Calculated properties

1. Ca2 In1 La1 Si1 (space group #107): PBEsol atomic volume 28.4 A^3/atom
2. Mn1 Pt7 (space group #166): PBEsol E$_{form}$ -0.16 eV/atom
3. CdScSbS (space group R3m), on the lattice of CdInSbS: r2SCAN theoretical minimum direct band gap 0.900 eV
4. Pb1 Se1 Te1 Zn1 (space group #10), keeping the PbCdSeTe lattice: r2SCAN ⟨d$_{NN}$⟩ 2.941 Å, average of the 6 shortest interatomic distances from the Zn site 2.933 Å
5. Mn1 Sb2 Yb1 (space group #129), up-up-down-down antiferromagnetic order: MS-B86bl (remark: 4f moments left out) density of states within about 0.4 eV of the Fermi energy 0.481 states/eV per atom, highest spin magnetic moment among all atomic sites 3.502 μ_B, energy difference ΔE with respect to the FM-initialised solution -32.48 meV per Mn atom [lab value: Mn1 Sb2 Yb1 (orthorhombic Pnma): ordered moment = 3.17 μB (single crystal, for Mn, single-crystal neutron diffraction)]
6. Cu1 In1 Se2 (space group #166): HSE06 theoretical band gap 0.00 eV [lab value: Cu1 In1 Se2 (I-42d): band gap = 1.04 eV (298 K)]
7. Ca2 Fe1 Rh3 (space group #166): SevenNet-0 (machine-learned potential) (remark: not the ground state) bulk modulus K 92 GPa
8. La1 O4 Y2 (space group #63), -1.5% (001) biaxial strain: MACE-MPA-0 (machine-learned potential) strain energy per atom 4.533 meV atom⁻¹, average of the two in-plane principal stresses (tension taken as positive) -3.221 GPa
9. Ag3 S8 Sc3 V1 (space group #166): PET-OMat-S (machine-learned potential) E$_{form}$ -1.07 eV/atom
10. Y4CGe2 (space group I4/mmm): SevenNet-l3i5 (machine-learned potential) C$_{44}$ 23.61 GPa, ν (Hill average) 0.281, longitudinal wave speed c$_{L}$ in a polycrystal 4.886 km s⁻¹, polycrystalline shear wave velocity 2.695 km s⁻¹, Debye temperature derived from elastic moduli 310.1 K
11. Lu2 S7 Zr2 (space group #227): r2SCAN density 4.964 g/cm³, ⟨d$_{NN}$⟩ 2.592 Å, lattice parameter a 12.65 Å, average of the 8 shortest interatomic distances from the Lu site 2.918 Å
12. L12 VPd$_{3}$, uniaxial strain ∥ [001]: +3%: PBEsol density of states within about 0.2 eV of the Fermi energy 1.163 states/eV per atom, spin polarization near the Fermi level 87.85 %, highest spin magnetic moment among all atomic sites 1.321 μ_B, strain energy per atom 6.969 meV atom⁻¹, uniaxial stress (tension positive) 5.292 GPa
13. CaIrO3-type MgSiO$_{3}$, -2% (001) biaxial strain: PBEsol+D3 theoretical minimum direct band gap 5.385 eV [lab value: unstrained MgSiO3 (enstatite, Pbca): band gap = 8.8 eV (300 K, normal-incidence specular reflectance)]
14. Mn4 Rh1 Ta5 (space group #123): MACE-MPA-0 (machine-learned potential) E$_{form}$ -0.29 eV/atom
15. C2 Mn2 Y1 (space group #139), FM state: PBEsol magnetic moment per atom 0.22 μB/atom
16. Na4GaI5 (space group C2/m): PET-OMat-S (machine-learned potential) lowest optical phonon frequency at Γ (imaginary shown as negative) 35.65 cm^-1